First-principles data

1. BaBe2Sb2 [I4/mmm]: PBEsol electronic density of states near the Fermi level (within about 0.2 eV) 0.104 states/eV per atom
2. Hf₃N₄ [C2/m]: LDA V/N 12.7 Å³ per atom [lab value: Hf3N4 (I-43d): volume 10.75 Å³/atom (diffraction)]
3. Cu₃AgGe₂Se₂Te₄ [P1]: r2SCAN ω_max(Γ) of the simulation cell 236.8 cm^-1, excess enthalpy over a mechanical mixture of Cmc21 Ag₂GeSeTe₂ and Cmc21 Cu₂GeSeTe₂ 4.355 meV per atom
4. LiCuGa₂SeS₃ [Cm]: PET-OMat-S (machine-learned potential) transverse acoustic velocity v_T in polycrystalline form 2.728 km/s, Θ_D (elastic) 331.6 K
5. MgAl₂HfO₆ [R3], at the lattice parameters of MgSc₂HfO₆: PBEsol lowest zone-centre optic mode frequency (negative when imaginary) 114.4 cm^-1, mean electronic dielectric constant ε_∞ 3.894, mean long-wavelength refractive index 1.973, Δn (n_e − n_o) -0.037
6. Ga₂AlB₂Sb₅ [Cm]: PBEsol modulus of rigidity (Hill average) 41.73 GPa, polycrystalline Young's modulus (Hill) 103.2 GPa, Poisson's ratio (Voigt–Reuss–Hill average) 0.237, theoretical Vickers hardness (H_v, empirical model) 6.301 GPa, aggregate compressional wave velocity V_P 4.674 km/s, transverse acoustic velocity v_T in polycrystalline form 2.745 km/s
7. SnGe₂O₆ [Ima2], at the lattice parameters of SnSi₂O₆: HSE06 calculated direct band gap 4.527 eV
8. Fr₃CsBr₄F₄ [Amm2]: PBEsol lowest zone-centre optic mode frequency (negative when imaginary) 28.01 cm^-1
9. Pb₂SeTe [R3m]: HISS V/N 41.7 Å³ per atom
10. gamma-TeO₂ [P2₁2₁2₁], -3.6% strain along the [100] axis, no transverse cell relaxation: r2SCAN (remark: without LO-TO splitting) highest-frequency Γ mode without LO–TO splitting 814 cm^-1 [lab value: TeO2 (P41212): highest zone-centre phonon 786 cm⁻¹ (at 85 K, by Raman scattering, on a single crystal)]
11. HfTi2Se6 [R-3]: r²SCAN+D3(BJ) V/N 23.0 Å³ per atom
12. Ga₄TeS₃Se₂ [Cm]: PBEsol ε_s 8.9